Simulation summary

GGA-PBE predicts that ordered Hf0.5Zr0.5O2 in No. 7 (+2.25% (010) biaxial strain) has a volume of 12 Å³ per atom.
PET-OMat-S (machine-learned potential) gives Si2CGe in No. 156 (+0.5% (0001) biaxial strain) an elastic strain energy of 0.348 meV per atom and an average in-plane normal stress (+ tensile, − compressive) of 0.730 GPa.
r²SCAN gives LaBi2AlO6 in No. 146 (at a pressure of 7.5 GPa) a calculated minimum direct band gap of 3.198 eV.
PBE+D3(BJ) predicts that Mo3ReS8 in No. 187 (at a pressure of 0.5 GPa) has a lattice parameter a of 3.140 Å, a lattice parameter c of 23.83 Å, a crystallographic density D_x of 5.964 g/cc, a mean nearest-neighbor separation of 2.397 Å, a min. Re–1NN distance of 2.395 Å and a distance from Re to its farthest first-shell neighbor of 2.395 Å.
SCAN gives Ge5Si in No. 164 (remark: doubtful: the gap is so narrow that the bands may be crossed or inverted) a calculated VBM–CBM gap of 0.1 eV.
PW91 gives Ta3Co8Al in No. 160 (remark: doubtful: the result may have an error that comes from the set-up or the analysis) a net magnetic moment μ of 0.2 μB/atom.
Stillinger-Weber (force field) predicts that CdZn4S5 in P3m1 (-2% biaxial strain in the (0001) plane) has a volume of 20 Å³ per atom.
Experimentally, Sn (Fd-3m) has a volume of 34.19 Å³/atom (diffraction). r²SCAN gives alpha-Sn in Fd-3m a volume of 35 Å³ per atom.
r²SCAN gives SrMn3Cr4O12 in Im-3 a net magnetic moment μ of 1.1 μB/atom.
SevenNet-0 (machine-learned potential) gives Cd3Cu4O7 in No. 44 an E_form of -0.7 eV per atom.
PET-OMat-S (machine-learned potential) predicts that Pt3N in No. 182 has a bulk modulus of 217 GPa.
DFT-LDA predicts that ZnSiN2 in No. 156 (at a pressure of 6 GPa) has a volume of 10 Å³ per atom.
GGA-PBE gives ordered Sr0.5Ca0.5Hg2Bi2 in No. 10 (remark: doubtful: it includes the strain energy of another functional's geometry) an E_form of -0.3 eV per atom.
LDA+SOC predicts that ZrPtS2Se2 in P2/m has a volume of 21 Å³ per atom.
PW91 predicts that LaIr3GeSi in P6/mmm has an average DOS within approximately ±0.4 eV of the Fermi level of 0.293 states/eV per atom.
GGA-PBE gives CaMgHfGe2 in No. 65 (-2% (001) biaxial strain) a volume of 20 Å³ per atom.